Simulation summary

1. Cs2FeBr6 [Fm-3m]: PBE formation enthalpy -1.04 eV/atom
2. Y<sub>2</sub>TlAs [#194]: a learned potential energy of the lowest competing structure found in a search relative to this crystal (both relaxed with a machine-learning potential, not DFT) -34 meV/atom
3. cristobalite-type BPO<sub>4</sub> [#82]: r2SCAN r2SCAN electronic dielectric constant 2.53; vs measured: electronic permittivity = 2.7 (tetragonal I-4, single crystal, in the basal plane, 300 K, FTIR reflectivity)
4. LiNbO3-type LiOsO<sub>3</sub> [#161]: PBE maximum local magnetic moment 0.72 μB, magnetization 0.00 T, absolute DOS spin polarization at E<sub>F</sub> 0.0 %, FM stabilisation energy against the most favourable competing order -41 meV per magnetic atom
5. Tl<sub>4</sub>InBr<sub>5</sub> [#166]: HSE06 theoretical smallest valence-to-conduction band separation at the same k-point 2.13 eV
6. Tl<sub>4</sub>GaCl<sub>5</sub> [#166]: PBE theoretical smallest valence-to-conduction band separation at the same k-point 2.34 eV
7. KRhI4 [P2/c]: r2SCAN+rVV10 magnetic moment 0.00 μB per atom
8. SrMg<sub>2</sub>N<sub>2</sub> [#164]: AFQMC on cohesion (against r2SCAN) AFQMC correction to the cohesive energy -0.06 eV/atom
9. CsBiF6 [Fm-3m]: r2SCAN+rVV10 formation enthalpy -2.38 eV/atom
10. PbIF [#166]: HSE06 theoretical smallest valence-to-conduction band separation at the same k-point 3.70 eV
11. Ni<sub>2</sub>BeSi [#194]: r2SCAN formation enthalpy -0.40 eV/atom
12. SmSF [P4/nmm]: PBE (remark: 4f moments left out) magnetic moment 0.00 μB per atom
13. Sr3Co2O5Cl2 [I4/mmm]: r2SCAN+rVV10 theoretical bandgap 0.15 eV
14. EuThIr4 [F-43m]: r2SCAN (remark: the magnetic order is undecided) magnetic moment 1.14 μB per atom
15. Ca<sub>2</sub>Y<sub>2</sub>SiS<sub>3</sub> [#59]: r2SCAN atomic volume 23.9 Å^3/atom
16. MoMnP<sub>2</sub> [#194]: r2SCAN atomic volume 13.9 Å^3/atom
17. ScTa<sub>2</sub>Co<sub>5</sub>B<sub>2</sub> [#127]: r2SCAN atomic volume 11.5 Å^3/atom
18. KMoO3 [Pm-3m], compare: mixture: LDA V<sub>0</sub> (LDA) 11.61 Å^3/atom, LDA formation energy -2.433 eV/atom, highest LDA on-site magnetic moment 0.00 μB
19. Ce<sub>3</sub>Fe<sub>2</sub>Al<sub>13</sub> [#115]: r2SCAN (remark: the magnetic order is undecided) maximum local magnetic moment 1.94 μB, magnetization 0.03 T, absolute DOS spin polarization at E<sub>F</sub> 38 %
20. HfB<sub>4</sub> [#127]: PBE formation enthalpy -0.28 eV/atom
21. Ba(NH2)2 [C2/m]: a fit to the RPA's screening (on r2SCAN's bands) range-separation parameter 1.23 Å⁻¹
22. Li<sub>4</sub>TiO<sub>4</sub> [#63]: PBE formation enthalpy -2.41 eV/atom
23. K<sub>3</sub>BP<sub>2</sub> [#136]: PBE density 1.62 g/cm³, energy relative to competing phases 85 meV/atom, energy of cohesion 2.97 eV/atom; vs measured: K3BP2 (monoclinic): density = 1.802 g/cm³ (single crystal, X-ray density)
24. Sr<sub>2</sub>ZnO<sub>2</sub>I<sub>2</sub> [#164]: r2SCAN+rVV10 formation enthalpy -1.97 eV/atom
25. U<sub>3</sub>WO<sub>9</sub>(OH)<sub>3</sub> [#146]: r2SCAN+U bulk modulus B<sub>0</sub> 65 GPa
26. SrMgZnN<sub>2</sub> [#156]: HSEsol magnetic moment 0.00 μB per atom
27. perovskite CaSnO<sub>3</sub>: the RPA on formation and cohesion (on PBEsol's orbitals) atomisation energy per atom within the random phase approximation (RPA) 4.85 eV/atom
28. Co<sub>2</sub>S [#225]: PBE maximum local magnetic moment 0.14 μB, magnetization 0.09 T, absolute DOS spin polarization at E<sub>F</sub> 62 %, FM stabilisation energy against the most favourable competing order 1 meV per magnetic atom
29. CrRh<sub>2</sub>VO<sub>6</sub> [#146]: r2SCAN density 6.59 g/cm³, energy relative to competing phases 75 meV/atom, energy of cohesion 5.33 eV/atom
30. Mo<sub>2</sub>O<sub>5</sub> [#11]: r2SCAN+U theoretical smallest valence-to-conduction band separation at the same k-point 1.32 eV
31. KVF<sub>3</sub> [#194]: r2SCAN formation enthalpy -2.96 eV/atom
32. Ba<sub>2</sub>CrPaO<sub>6</sub> [#127], compare: structure: RPBE volume calculated with the RPBE functional 15.38 Å^3/atom, ΔE<sub>f</sub> (RPBE) -2.763 eV/atom, largest atomic magnetic moment calculated with the RPBE functional 2.44 μB